DFT results

alpha-caesium lead triiodide was studied in DFT-PBE (remark: without LO-TO splitting), where its highest Γ-point phonon frequency equals 59 cm-1.
Ca2SnO4 in Pbam (-1.5% uniaxial strain along [001]) was studied in PET-MAD-S 1.6+D3(BJ) (machine-learned potential) (remark: without LO-TO splitting), where its highest Γ-point phonon frequency equals 613 cm-1.
Within DFT (LDA), ZnSiO3 (zinc metasilicate) in C2/m, monoclinic (remark: without LO-TO splitting) is found to have a highest Γ-point phonon frequency of 936 cm-1.
Within DFT-PBEsol, MgCdZn2Te4 in Cm, monoclinic (remark: without LO-TO splitting) is found to have a highest Γ-point phonon frequency of 275 cm-1.
Fe3Zn in Pm-3m, cubic was studied in DFT-PBEsol (remark: without LO-TO splitting), where its highest Γ-point phonon frequency equals 306 cm-1.
SrPbZr2O6 in I4mm, tetragonal was studied in MACE-MPA-0 (machine-learned potential) (remark: without LO-TO splitting), where its highest Γ-point phonon frequency equals 780 cm-1.
Co2PtNi5 in P4/mmm was studied in SevenNet-l3i5 (machine-learned potential) (remark: without LO-TO splitting), where its highest Γ-point phonon frequency equals 290 cm-1.
Within PET-MAD-S 1.6 (machine-learned potential), SnGeO4 in Cmmm, orthorhombic (remark: without LO-TO splitting) is found to have a highest Γ-point phonon frequency of 801 cm-1.
Within DFT-PBE, WMoN2 in Pmm2, orthorhombic (under biaxial strain of +3% in the (001) plane, other dimensions fixed) (remark: without LO-TO splitting) is found to have a highest Γ-point phonon frequency of 537 cm-1.
Within DFT-PBEsol, B1 lithium bromide (remark: without LO-TO splitting) is found to have a highest Γ-point phonon frequency of 180 cm-1. When LiBr (Fm-3m) is measured, the highest zone-centre phonon is 170 cm⁻¹ (film, far-infrared transmission).
Within PET-OMat-S (machine-learned potential), ScBi2FeO6 in R3, rhombohedral (remark: without LO-TO splitting) is found to have a highest Γ-point phonon frequency of 632 cm-1.
HfVO4 in P-4m2, tetragonal was studied in DFT-PBEsol (remark: without LO-TO splitting), where its highest Γ-point phonon frequency equals 700 cm-1.
WMoS2Se2 in P-6m2, hexagonal (at 4 gigapascals) was studied in PBE+D3(BJ) (remark: without LO-TO splitting), where its highest Γ-point phonon frequency equals 465 cm-1.
BAlNSb in Pmm2, orthorhombic was studied in PET-MAD-S 1.6 (machine-learned potential) (remark: without LO-TO splitting), where its highest Γ-point phonon frequency equals 844 cm-1.
Within MACE-MPA-0+D3(BJ) (machine-learned potential), Bi2O2Se (bismuth oxyselenide) in I4/mmm, tetragonal (remark: without LO-TO splitting) is found to have a highest Γ-point phonon frequency of 430 cm-1.
ThGa2C in R-3m was studied in DFT-PBEsol (remark: without LO-TO splitting), where its highest Γ-point phonon frequency equals 988 cm-1.